At the r2SCAN-L level, TiTa4Hf5 [P4/mmm] shows a mean atomic volume of 20.1 Å³/atom.
According to r2SCAN+rVV10, Kr [Im-3m] has a mean atomic volume of 44.1 Å³/atom.
At the GGA-PBEsol level, WIr₅ [Amm2] (+2.4% biaxial strain in the (100) plane) shows a mean atomic volume of 14.8 Å³/atom.
At the MACE-MPA-0 (machine-learned potential) level, Fe₁₄CoPd [I4/mmm] shows a mean atomic volume of 12.1 Å³/atom.
At the r2SCAN meta-GGA level, MoPt₃Ni [C2/c] shows a mean atomic volume of 14.4 Å³/atom.
According to PET-OMAD-S (machine-learned potential), CoPd2IrGe8 [C2] (at 9 GPa) has a mean atomic volume of 15.1 Å³/atom.
According to PET-OMat-S (machine-learned potential), Lu3O [P63/mcm] (+0.8% biaxial strain in the (10-10) plane) has a mean atomic volume of 21.9 Å³/atom.
According to SevenNet-l3i5 (machine-learned potential), La2YLi3O6 [C2/m] has a mean atomic volume of 17.2 Å³/atom.
At the PET-OMat-S (machine-learned potential) level, Ru₁₂Al₂Ge [I4/m] shows a mean atomic volume of 13.9 Å³/atom.
According to PET-OMat-S+D3(BJ) (machine-learned potential), AgNaIn2Te4 [I-4] has a mean atomic volume of 35.4 Å³/atom.
At the GGA-PBEsol level, Al₂B₃P₄As [R3m] (-2% biaxial strain in the (0001) plane) shows a mean atomic volume of 14.8 Å³/atom.
According to rev-vdW-DF2, Ga₂STe₂ [C2/m] has a mean atomic volume of 30.4 Å³/atom.
At the DFT-LDA level, SrPdBr₆ [R3̄] (-1% uniaxial strain along [1-100]) shows a mean atomic volume of 27.6 Å³/atom.
According to GGA-PBEsol, IrTi₄Al₅ [P4/mmm] has a mean atomic volume of 15.4 Å³/atom.
At the Stillinger-Weber (force field) level, Cd₃HgZn₄Te₈ [R3m] shows a mean atomic volume of 31.0 Å³/atom.
According to DFT-LDA, AgCuSe [P6₃/mmc] has a mean atomic volume of 16.4 Å³/atom. In experiments on AgCuSe (Pmmn), the volume is 17.57 Å³/atom (diffraction).
According to PET-OMAD-S (machine-learned potential), ZrMo₂SiC₄ [P3m1] (-0.5% biaxial strain in the (11-20) plane) has a mean atomic volume of 12.7 Å³/atom.
According to PET-OMAD-S (machine-learned potential), V5Se4 [I4/m] (+1.5% uniaxial strain along [100]) has a mean atomic volume of 15.4 Å³/atom.
At the optPBE-vdW level, BeHg₄Te₅ [I4̄] (+2.4% biaxial strain in the (001) plane) shows a mean atomic volume of 34.4 Å³/atom.
According to r2SCAN meta-GGA, CdHg₃MgSe₅ [C222₁] has a mean atomic volume of 28.8 Å³/atom.
At the r2SCAN meta-GGA level, YbCuIn₂ [Cmcm] shows a mean atomic volume of 21.5 Å³/atom.
According to BEEF-vdW, W₆NiGa [Pm3̄] has a mean atomic volume of 15.3 Å³/atom.
According to r2SCAN meta-GGA, zircon-type LaVO₄ has a mean atomic volume of 15.2 Å³/atom. Experimentally, LaVO4 (P21/c) has a volume of 13.90 Å³/atom (293 K, diffraction).
At the r2SCAN meta-GGA level, MgCdZn2O4 [R3m] (+1% biaxial strain in the (11-20) plane) shows a mean atomic volume of 13.0 Å³/atom.